formula & symmetry & system & method & remark & result & lab value \\
\hline
trigonal InGa$_{3}$Al$_{2}$N$_{6}$ & P3m1, No. 156 & S$_{N}$ (next to 4 Al), 1 out of 18 & revPBE+D3(BJ) & doubtful & computed maximum gap around the Fermi energy 0.627 eV & - \\
orthorhombic sodium monosulfide & Pnma, No. 62 & (001)-oriented surface, d$_{slab}$ = 12.5 Å & DFT-PBEsol & - & ionization energy 3.92 eV & - \\
CuPt-ordered Ga$_{0.5}$Al$_{0.5}$As & R3m, No. 160 & (11-20)-oriented surface, d$_{slab}$ = 10.0 Å & DFT-PBEsol & - & ionization energy 5.14 eV & - \\
monoclinic ordered Hf$_{0.5}$Zr$_{0.5}$H$_{2}$ & C2/m, No. 12 & Va$_{Zr}^{0}$, 24-atom host supercell & DFT-PBE & - & D(E) averaged from about 0.4 eV below to about 0.4 eV above E$_{F}$ 0.227 states/eV per atom & - \\
β-GaSe & P63/mmc & sheet, 1 layer & HSE06@PBE & - & ionization energy 6.23 eV & GaSe (P-6m2): ionisation energy = 5.4 eV (ultraviolet photoemission in ultrahigh vacuum) \\
InAlBAs3 & P3m1 & (11-20) surface, 5.9 Å film & DFT-PBE & - & E$_{vac}$ − E$_{CBM}$ 4.31 eV & - \\
rhombohedral scandium orthoaluminate & R3c, No. 161 & - & DFT-PBE & - & direction-averaged hole mass m$_{h}$ (harmonic mean) 1.114 m0; Voigt–Reuss–Hill shear modulus 98.10 GPa; polycrystalline Young's modulus (Hill) 248.8 GPa; elastic stiffness c11 361.4 GPa; elastic stiffness c12 162.8 GPa & ScAlO3 (perovskite, Pnma): shear modulus = 140 GPa (isotropic aggregate value) \\
triclinic BiSbSeTe$_{2}$ & P-1, No. 2 & Sb$_{i}^{0}$, 30-atom host supercell & r2SCAN+D3(BJ) & - & maximum host-atom displacement 2.697 angstrom & - \\
tetragonal WCoSi$_{4}$ & P4/mmm, No. 123 & W$_{i}^{0}$, 24-atom simulation cell, with respect to the elemental phases & MACE-MPA-0 (machine-learned potential) & - & E$_{form}$ 0.86 eV & - \\
trigonal ordered Ge$_{0.25}$Si$_{0.75}$ & P3m1, No. 156 & Va$_{Si}^{0}$ (site 4 of 9), 48-atom simulation cell, Si-rich chemical potentials & AM05 & doubtful: it includes the strain energy of another functional's geometry & E$_{form}$ 2.45 eV & - \\
trigonal GaAlB$_{4}$N$_{6}$ & P3m1, No. 156 & - & HSE06@PBE & - & computed maximum gap around the Fermi energy 4.509 eV; computed ε(lowest unoccupied) − ε(highest occupied) 4.509 eV & - \\
orthorhombic AlGa$_{3}$P$_{3}$As & Amm2, No. 38 & - & DFT-PBEsol & - & cell volume per atom 20.8 Å3/atom & - \\
monoclinic ordered Hf$_{0.5}$Zr$_{0.5}$Cl$_{4}$ & P2, No. 3 & - & DFT (LDA) & doubtful: it includes the strain energy of another functional's geometry & energy relative to the composition-weighted average of HfCl$_{4}$ and ZrCl$_{4}$ in their P2/c forms -0.111 meV per atom & - \\
tetragonal ZrOSe & P4/nmm, No. 129 & (100)-oriented surface, d$_{slab}$ = 9.1 Å & HSE06@PBE & - & computed direct gap E$_{g}$,dir 2.017 eV & - \\
orthorhombic CoNiGeSi & Pmn2$_{1}$, No. 31 & (010)-oriented surface, d$_{slab}$ = 10.5 Å & DFT-PBE & doubtful: it includes the strain energy of another functional's geometry & γ$_{surf}$ 2.03 J/m2 & - \\
monoclinic Co$_{3}$NiCu$_{2}$ & C2/m, No. 12 & (100)-oriented surface, d$_{slab}$ = 8.3 Å & DFT (LDA) & - & γ$_{surf}$ 2.73 J/m2 & - \\
SnSi5Ge6 & P31m & - & DFT-PBE & - & lattice constant a 6.947 angstrom; unit-cell edge length c 6.612 angstrom & - \\
rock-salt BaO & Fm-3m & (110) surface, 5.9 Å film & MACE-MPA-0 (machine-learned potential) & - & γ$_{surf}$ 0.88 J/m2 & - \\
trigonal InGa$_{2}$N$_{3}$ & P3m1, No. 156 & Va$_{N}^{0}$ (site 2 of 6), 36-atom simulation cell, with respect to the elemental phases & DFT-PBE & - & E$_{form}$ 3.11 eV & - \\
cubic Si$_{4}$Ge$_{3}$C & P-43m, No. 215 & - & DFT-PBEsol & - & D(E) averaged from about 0.4 eV below to about 0.4 eV above E$_{F}$ 0.106 states/eV per atom; energy relative to the composition-weighted average of SiC and SiGe in their F-43m forms 257.5 meV per atom & - \\
triclinic Rh$_{2}$AgCu & P1, No. 1 & - & DFT (LDA) & - & D(E) averaged from about 0.4 eV below to about 0.4 eV above E$_{F}$ 1.090 states/eV per atom & - \\
tetragonal Ga$_{3}$Te$_{4}$ & I4$_{1}$/amd, No. 141 & Ge$_{Ga}$ (6-fold site), 1 out of 12 & DFT-PBE & - & energy of substitution 0.35 eV & - \\
In2GaAl2P5 & R3m & (11-20) surface, 8.0 Å film & DFT-PBEsol & - & E$_{vac}$ − E$_{CBM}$ 4.13 eV & - \\
monoclinic ordered Ge$_{0.8}$Si$_{0.2}$ & C2/m, No. 12 & (100)-oriented surface, 11.4 Å slab, dangling bonds saturated with H & SevenNet-l3i5 (machine-learned potential) & doubtful: the cell's symmetry or starting geometry may have kept it from a lower structure & surface energy referenced to the bulk and molecular H$_{2}$ 0.511 J/m2 & - \\
monoclinic GeSb$_{2}$Se$_{2}$Te$_{2}$ & Cm, No. 8 & - & DFT-HSE06 & doubtful: the gap is so narrow that the bands may be crossed or inverted & computed bandgap 0.14 eV & - \\
hexagonal tungsten silicide & - & (0001)-oriented surface, d$_{slab}$ = 6.6 Å & DFT-PBE & - & E$_{vac}$ − E$_{F}$ 4.36 eV & WSi2 (I4/mmm): work function = 4.62 eV \\
ordered Mg$_{0.8}$Zn$_{0.2}$O & - & (100)-cut slab, thickness ≈ 13 Å, indexed as {211} in the underlying cubic cell, Ca substituted for the outermost Mg & DFT-PBEsol & - & mean nearest-neighbor separation 2.051 angstrom; distance between the outermost atomic planes 12.24 angstrom; distance from a substituted site to the nearest host atom in the film 2.084 angstrom & - \\
GaNb4Se8 & F-43m & (001) surface, 5.2 Å film & DFT (LDA) & - & computed bandgap 0.00 eV & bulk GaNb4Se8 (cubic lacunar spinel (high-temperature phase), F-43m): band gap = 0.12 eV (single crystal, four-probe dc resistivity) \\
rhombohedral TiNbRu$_{4}$Al$_{2}$ & R-3m, No. 166 & (10-10)-oriented surface, d$_{slab}$ = 5.0 Å & DFT-r2SCAN & - & D(E) averaged from about 0.2 eV below to about 0.2 eV above E$_{F}$ 0.692 states/eV per atom & - \\
CuAl3 & C2/m & (010) surface, 5.6 Å film & DFT-PBEsol & - & γ$_{surf}$ 1.15 J/m2 & - \\
tetragonal diplatinum silicide & I4/mmm, No. 139 & Ga$_{Si}$, 1 out of 8 & DFT-PBEsol & - & lattice constant a 4.042 angstrom; unit-cell edge length c 5.636 angstrom; mean dopant–neighbour distance over the 8 closest atoms 2.511 angstrom; volume change per atom 0.348 % & - \\
PdNiSi2 & Pmc21 & - & DFT-PBE & - & lattice constant a 3.399 angstrom; unit cell dimension b 5.928 angstrom; unit-cell edge length c 5.409 angstrom; crystallographic density D$_{x}$ 6.742 g/cm³; mean nearest-neighbor separation 2.348 angstrom; shortest nearest-neighbor distance 2.325 angstrom & - \\